DFT results

formula  space group  system  measured  method  remark  result
Ba2BiTaO6  R-3  Gd substituting for Ta, 1 in 4  Ba2BiTaO6 (R-3): band gap 3.2 eV (film, 40 nm, optical absorption)  DFT (r2SCAN)  -  calculated widest gap in the density of states around E_F 1.980 eV; calculated energy of the lowest unoccupied state relative to the highest occupied state 0.000 eV
perovskite YTiO3  -  -  a = 5.672 Å (295 K, X-ray diffraction, on the paper's own axes)  DFT (r2SCAN)  -  lattice parameter along the a axis 5.708 Å; b lattice parameter 7.597 Å; lattice constant c 5.306 Å
SrTiPt2Al  No. 119  -  -  v2-sregTM  -  density of electronic states g(E) within roughly 0.4 eV on either side of the Fermi level 0.906 states/eV per atom
AuAg6Zn2  No. 12  -  -  vdW-DF2  doubtful  density of electronic states g(E) within roughly 0.2 eV on either side of the Fermi level 0.238 states/eV per atom
CrCoP  Pnma  (010) surface, 7.0 Å film  -  PBEsol+DMFT  -  calculated VBM–CBM gap 0.0 eV
Ti3VO6  Pm  Mn substituting for Ti (site 2 of 3), 1 in 9  -  DFT (PBEsol)  -  lattice parameter along the a axis 4.941 Å; b lattice parameter 2.941 Å; lattice constant c 7.393 Å; average distance from the dopant site to its 6 nearest neighbors 2.155 Å; change in average atomic volume 0.999 %
Sr3AuSn3  No. 2  -  -  hybrid DFT (HSE06)  -  density of electronic states g(E) within roughly 0.4 eV on either side of the Fermi level 0.245 states/eV per atom
Zr2Mo3Si4  No. 14  (010) face, 13.4 Å thin film  -  r2SCAN+SOC  -  density of electronic states g(E) within roughly 0.2 eV on either side of the Fermi level 0.553 states/eV per atom
Sr2SnO4  P42/ncm  Zr substituting for Sn, 1 in 4  -  hybrid DFT (HSE06)  -  lattice parameter along the a axis 5.795 Å; lattice constant c 12.47 Å; average distance from the dopant site to its 6 nearest neighbors 2.078 Å; change in average atomic volume 0.826 %
Al2Te3  Cc  (010) surface, 12.7 Å film  -  hybrid DFT (HSE06)  -  mean nearest-neighbour (NN) spacing 2.570 Å; film thickness (nucleus to nucleus) 11.11 Å; shortest interatomic distance 2.511 Å
PtPd2Cu  No. 63  (001) face, 7.6 Å thin film  -  DFT (PBEsol)  -  specific surface energy 2.0 J/m^2
CaIr4Si2  No. 136  (001) face, 9.6 Å thin film  -  WC  -  density of electronic states g(E) within roughly 0.2 eV on either side of the Fermi level 0.765 states/eV per atom
NbN  No. 221  -  -  TPSS  -  density of electronic states g(E) within roughly 0.4 eV on either side of the Fermi level 0.719 states/eV per atom
SrZn11  I41/amd  Ag substituting for Zn (site 3 of 3), 1 in 22  -  r2SCAN+D4+SOC  -  density of electronic states g(E) within roughly 0.4 eV on either side of the Fermi level 0.194 states/eV per atom
TaNb14Mo  No. 123  neutral vacancy on the Nb sublattice (VNb) (site 2 of 5), 32-atom supercell, elemental reference states  -  SevenNet-l3i5 (machine-learned potential)  -  formation enthalpy 2.5 eV
Ti2V2C3  No. 12  (001) face, 14.8 Å thin film  -  HSE12s  doubtful  work function φ 4.1 eV
MgRh2PtB  No. 123  neutral vacancy on the Rh sublattice (VRh), 30-atom supercell  -  DFT (PBEsol)  -  density of electronic states g(E) within roughly 0.4 eV on either side of the Fermi level 0.622 states/eV per atom
Ir2Zn2B  No. 127  (100) face, 8.5 Å thin film  -  DFT (r2SCAN)  -  mean nearest-neighbour (NN) spacing 2.226 Å; film thickness (nucleus to nucleus) 7.478 Å; shortest interatomic distance 1.995 Å
ErAu4  No. 87  (110) face, 4.7 Å thin film  -  DFT (PBEsol)  -  work function φ 5.1 eV
Ni5ZnP  No. 123  P-site Te (TeP), 1-in-4 replacement  -  DFT (PBEsol)  -  density of electronic states g(E) within roughly 0.4 eV on either side of the Fermi level 0.927 states/eV per atom
LaCoSb2  No. 129  (100) face, 10.9 Å thin film  -  DFT (PBEsol)  -  specific surface energy 1.0 J/m^2
SrIn2I4  No. 12  (110) face, 13.3 Å thin film  -  r2SCAN+D4  -  specific surface energy 0.2 J/m^2
Zr5CN4  Immm  (010) surface, 9.1 Å film  -  hybrid DFT (HSE06)  -  work function φ 2.1 eV
Rh6Al2B  Fm-3m  (111) surface, 18.0 Å film  -  r2SCAN+SOC  -  work function φ 4.9 eV